Computed values

BiSb₃Se₄Te₂, atomically thin sheet; DFT-PBE; formation enthalpy -0.2 eV/atom
M'-yttrium tantalate in P2/c; SevenNet-0 (machine-learned potential); formation enthalpy -3.3 eV/atom [experiment: formation enthalpy = -2067 kJ/mol (M' monoclinic, powder, 298 K, oxide melt solution calorimetry with literature oxide enthalpies)]
wurtzite zinc oxide; DFT (r2SCAN); formation enthalpy -1.7 eV/atom [experiment: formation enthalpy = -350.7 kJ/mol (zincite, 298 K)]
brookite (titanium dioxide); DFT-PBEsol; formation enthalpy -3.1 eV/atom [experiment: formation enthalpy = -941.8 kJ/mol (brookite, 298 K)]
CrP₂Se₈V in C2, atomically thin sheet, 1L nanosheet; r²SCAN+rVV10; formation enthalpy -0.4 eV/atom
D022 niobium trialuminide; DFT-PBE (remark: doubtful: it includes the strain energy of another functional's geometry); formation enthalpy -0.4 eV/atom
wulfenite (lead molybdate); rSCAN (remark: doubtful: it includes the strain energy of another functional's geometry); formation enthalpy -2.0 eV/atom [experiment: formation enthalpy = -1051.9 kJ/mol (wulfenite, 298.15 K)]
NbSSe in P-3m1; DFT (LDA) (remark: doubtful: it includes the strain energy of another functional's geometry); formation enthalpy -1.1 eV/atom